Calculated properties

compound; symmetry; experimental value; functional; remark; result
FeCo2Ge3 (iron cobalt germanide); Cmmm, no. 65; -; r²SCAN; -; "shear modulus 71 GPa; Young modulus 181 GPa"
RuAl(110) on HfO2(−111) (baddeleyite structure); -; -; r2SCAN+rVV10; -; interfacial separation 1.40 Å
Hf2N2S(01-11) (P-3m1) covered by ThN(100) (Fm-3m); -; -; r2SCAN+rVV10; -; "shortest interatomic distance across the interface 2.37 Å; interfacial dipole -1.32 eV"
cubic europium(II) titanate; -; Young's modulus 280 GPa (from the resonant ultrasound elastic moduli of Li et al.); r²SCAN; -; "shear modulus 114 GPa; Young modulus 287 GPa"
Ge(110) (Fd-3m) covered by ScGe2(010) (Cmcm); -; -; r2SCAN+rVV10; -; "shortest interatomic distance across the interface 2.45 Å; interfacial dipole 0.508 eV"
RbErO2(0001) (R-3m) on top of YPO4(100) (I41/amd); -; -; r2SCAN+rVV10 with HSE06 band edges; 4f levels left out; "valence band offset Ev(RbErO2) − Ev(YPO4) 5.90 eV; conduction band offset Ec(RbErO2) − Ec(YPO4) 3.12 eV"
P42/nmc ZrO2(001) on Pm-3m SrTiO3(100); -; -; r2SCAN+rVV10 with HSE06 band edges; -; "valence band offset Ev(ZrO2) − Ev(SrTiO3) -1.06 eV; conduction band offset Ec(ZrO2) − Ec(SrTiO3) 1.30 eV"
BaSnO3(100) (Pm-3m) covered by KTaO3(100) (Pm-3m); -; -; r2SCAN+rVV10; -; "work per unit area to separate the interface into two free surfaces 1.22 J/m^2; shortest interatomic distance across the interface 2.06 Å; interfacial dipole -2.23 eV"